Simulation summary

compound, symmetry, case, functional, remark, result, measured
zircon-type HfSiO4, -, -, r2SCAN meta-GGA, -, "phonon thermal conductivity κ_ph in the direction where it is highest, from the Boltzmann equation with r2SCAN at room temperature 22.27 W/m-K", -
PbSn2GeTe4, "Cm, no. 8", "temperature: 600, bands: hse06, carriers: electrons, doping: 19", phonons at Γ and the response to a field (r2SCAN+rVV10), -, static permittivity entered in the AMSET transport calculation 166.6; effective phonon energy for polar optical scattering 16 meV, -
AlSi4As, "P3m1, no. 156", -, HSE06 hybrid DFT, -, "min[E_CB2(k) − E_CB1(k)] for k near the CBM (HSE06, up to 5 eV) 0.23 eV", -
Fe5AlSi4, "P4/mmm, no. 123", -, r2SCAN meta-GGA, -, magnetic moment 0.00 μB/atom, -
LuGaO3, "P63cm, no. 185", -, HSE06 hybrid DFT, -, calculated smallest direct gap 4.60 eV; calculated band gap including spin-orbit coupling 4.58 eV; crystallographic density D_x 8.19 g/cm^3; signed distance to the hull of all other phases (positive above) 14 meV per atom, LuGaO3 (phase not stated): density = 8.8 g/cm³
ordered MgSe0.5S0.5, "P-4m2, no. 115", (100) face, r2SCAN meta-GGA, -, specific surface energy 0.60 J/m^2, -
Li3Mg4Al3, "P63/mmc, no. 194", -, r2SCAN meta-GGA, -, crystallographic density D_x 1.78 g/cm^3; atomization energy per atom 2.29 eV per atom; DOS(E_F) 0.396 per eV per atom, -
Li2BeSnTe4, "Pm, no. 6", -, "r2SCAN+rVV10, with independent particles", -, imaginary refractive index k of the film at 248 nm 2.14; thin-film refractive index (n) at λ = 248 nm 2.36, -
ThTeSe2, "P21/m, no. 11", -, "an optimally tuned hybrid (PBE-based, with a spin-orbit correction)", -, calculated lowest direct band gap minus fundamental band gap from the optimally tuned hybrid 0.06 eV, -
ordered Cd0.25Zn0.75Se, "Pmn21, no. 31", -, HSE06 hybrid DFT, -, calculated smallest direct gap 2.21 eV; calculated band gap including spin-orbit coupling 2.07 eV, "Cd0.25Zn0.75Se (alloy, F-43m): band gap = 2.46 eV (film, 15 K, photoluminescence)"
SrPt3Ga6, P21/m, (001) surface, r2SCAN meta-GGA, -, electron work function 3.04 eV, -
MnOs3Al2, "P-3m1, no. 164", -, r2SCAN meta-GGA, -, shear elastic modulus 156 GPa; Young's modulus (Y) 390 GPa, -
SrTa2O6, P-31m, -, HSEsol, -, V/N 14.1 Å^3/atom, SrTa2O6 (Pnma): volume = 13.12 Å³/atom (diffraction)
Cu2SiTe3, "Cc, no. 9", -, r2SCAN+rVV10, -, V/N 25.6 Å^3/atom, -
GaVO3, "P-1, no. 2", -, r2SCAN+U, -, highest magnetic moment on any atom 1.50 μ_B; saturation magnetization 0.00 T; min(E_non-FM) − E_FM -12 meV per magnetic atom, -
KSmO2, "I41/amd, no. 141", -, HSE06 hybrid DFT, 4f levels left out, calculated E_gap 4.57 eV, -